Computed values

r²SCAN+rVV10 gives Ge2Bi2S5 in P-3m1 a volume of 23.2 Å³/atom.
LAK gives calcite-type iron borate in R-3c a largest spin moment on one atom of 4.162 μB. Measurements on it find an ordered moment of 4.7 μB (for Fe, at 77 K).
HSE06 predicts that the (0 1 0) NbAgRb2S4 surface in Fddd (slab thickness = 13.5 Å) has a calculated smallest direct gap of 2.679 eV.
LAK predicts that Ca3PBr3 in Pm-3m has a volume of 29.3 Å³/atom.
PBEsol gives Ni2Pd2ScY11 in P1 (middle dopant pair) an interaction energy of the pair (negative for attraction) of -0.085 eV.
r²SCAN+rVV10 gives Sn5PbSe6 in C2/m a formation energy of -0.48 eV/atom.
SevenNet-l3i5 (machine-learned potential) gives Nb2VB6 in R-3m a formation energy of -0.68 eV/atom.
r²SCAN predicts that the (1 0 0) Ga5Co2Ba surface in Immm (slab thickness = 8.1 Å) has a mean distance to the nearest neighbour of 2.470 Å, a distance between the film's outermost nuclei of 6.721 Å and a shortest distance between two atoms of 2.258 Å.
HSE06 predicts that a neutral Cu vacancy in Ca3Mg2Cu2P4 in P-3m1 (33-atom cell, from the pure elements) (remark: doubtful: it includes the strain energy of another functional's geometry) has a formation energy of 1.00 eV.
HSE12 predicts that HgAg2GeSOTe2 in P1 has a hole mass (harmonic mean over directions) of 0.207 m_e.
HSE12 predicts that the (0 1 0) Ba2Se3 surface in Cmc2_1 (slab thickness = 17.6 Å) has an ionization energy of 4.76 eV.
HSE06 gives the (11-20) In4CdP4Se surface in R3m (slab thickness = 8.4 Å) an ionization energy of 5.73 eV.
HSE06+D3(BJ) gives a C dopant on a S site (C_S) in 1T-vanadium disulfide (sublattice concentration 1/18) a density of states within about 0.4 eV of the Fermi level of 0.169 states/eV per atom, a spin polarisation near the Fermi level of 78.09 %, a net spin moment of the cell of 7.053 μB and a largest spin moment on one atom of 1.316 μB.
MACE-MPA-0 (machine-learned potential) predicts that GaCd2LiS4 in I-42m has a bulk modulus of 44 GPa.
r²SCAN predicts that a (110)-cut slab of RhMnTiHf (~9 Å thick, outermost Mn replaced by Re) (remark: doubtful: a missing or small moment may come from starting with too little spin, or none) has a density of states within about 0.2 eV of the Fermi level of 0.676 states/eV per atom.
r²SCAN gives the (0 0 1) AuTa8 surface in I4/mmm (slab thickness = 6.8 Å) a density of states within about 0.2 eV of the Fermi level of 1.027 states/eV per atom.
r²SCAN gives the (1 1 0) HgPb2O2Cl2 surface in C2/m (slab thickness = 3.7 Å) a mean distance to the nearest neighbour of 2.276 Å, a distance between the film's outermost nuclei of 2.100 Å and a shortest distance between two atoms of 1.969 Å.
HSE06 predicts that the (110) surface of Ca2Pd6Sb in C2/m (9.7 Å film) (remark: doubtful: it includes the strain energy of another functional's geometry) has a surface energy of 1.08 J/m2.
HSE06 gives the (1 0 1) RuCaP surface in P4/nmm (slab thickness = 10.4 Å) a calculated band gap of 0.00 eV.
PBEsol gives P substituting for O (site 1 of 4) in CaGa4O7 in C2/c (1 in 14) (remark: doubtful: the k-mesh, or the interpolation on it, may be too coarse) a net spin moment of the cell of 0.500 μB and a largest spin moment on one atom of 0.177 μB.
r²SCAN predicts that the (1 1 0) magnesium cyanamide surface in I-42d (slab thickness = 9.5 Å) (remark: doubtful: the cells may differ in a second way, such as a distortion that only some of them made, so their differences needn't come from the stated change) has an electron affinity of 1.98 eV.
LDA predicts that a S dopant on an As site (S_As) (site 3 of 4) in Al2Ga6As7Sb in Pmm2 (sublattice concentration 1/14) (remark: doubtful: it includes the strain energy of another functional's geometry) has a substitution energy of 0.15 eV.
HSE06 predicts that Ti3Ir2CuGaAl2 in Amm2 (remark: doubtful: it includes the strain energy of another functional's geometry) has a formation energy of -0.79 eV/atom.
PBEsol predicts that a (100)-cut slab of Au6Pd2Hf (~12 Å thick, indexed on the ordered crystal's axes, outermost Au replaced by Hg) has a calculated band gap of 0.00 eV.